DFT results

TaFeGe(11-20) (P6<sub>3</sub>mc), 4.1 Å thick film; HSE; work function 4.21 eV
Zr<sub>3</sub>GeO(110) (Cmcm), 6.7 Å thick film; r2SCAN+D3(BJ); work function 3.48 eV
Nb<sub>2</sub>Fe (I4/mcm), Fe-site Co, substitution level 1/8; LDA (remark: doubtful: it includes the strain energy of another functional's geometry); substitution energy -0.22 eV
Co2Cu3Al2 (R3m), (11-20) surface, 3.9 Å film; r²SCAN; surface energy 1.66 J/m²
SrLa<sub>2</sub>(10-10) (P-3m1), 16.4 Å thick film; r²SCAN; mean distance to the nearest neighbour 3.662 Å; distance between the film's outermost nuclei 14.77 Å; shortest distance between two atoms 3.498 Å
Pb2SeTe (I41/amd); WC; calculated band gap 0.36 eV [expt.: PbSe0.5Te0.5 (alloy, Fm-3m): band gap = 0.3 eV (300 K, optical gap)]
Mg<sub>4</sub>SnSb (P4/mmm), neutral Sb monovacancy, vs. pure elements, 48 atoms/cell; r²SCAN; defect formation energy 1.10 eV
Ti5NbIr6 (Immm), neutral N interstitial, 24-atom cell, from the pure elements; GGA-PBEsol; defect formation energy -1.27 eV
YAu<sub>5</sub> (F-43m), Au-site Ni (6-fold site), doped with 20% nickel; optPBE-vdW; density of states within about 0.4 eV of the Fermi level 0.494 states/eV per atom
WPd<sub>3</sub>Cu<sub>2</sub>(110) (P4/mmm), 7.8 Å thick film; r2SCAN+SOC (remark: doubtful); density of states within about 0.2 eV of the Fermi level 0.671 states/eV per atom
SrPd<sub>2</sub>As<sub>4</sub> (I4/mmm); GGA-PBEsol; volume 22.7 Å³ per atom
Te(311) (Pm-3m), 10.5 Å thick film; MVS; density of states within about 0.2 eV of the Fermi level 0.398 states/eV per atom
CaNb2Ru3 (P4/mmm); HSE; volume 17.1 Å³ per atom
Zr<sub>3</sub>InC(100) (C2/m), 9.7 Å thick film; r2SCAN+SOC; density of states within about 0.2 eV of the Fermi level 0.719 states/eV per atom
YRe<sub>4</sub>Si<sub>2</sub>(001) (P4<sub>2</sub>/mnm), 10.3 Å thick film; r2SCAN+D3(BJ); calculated band gap 0.00 eV
Hf3S4Te2 (C2/m), Bi substituting for Hf (5-fold site), 1 in 9; r2SCAN-L (remark: doubtful: it includes the strain energy of another functional's geometry); substitution energy 4.00 eV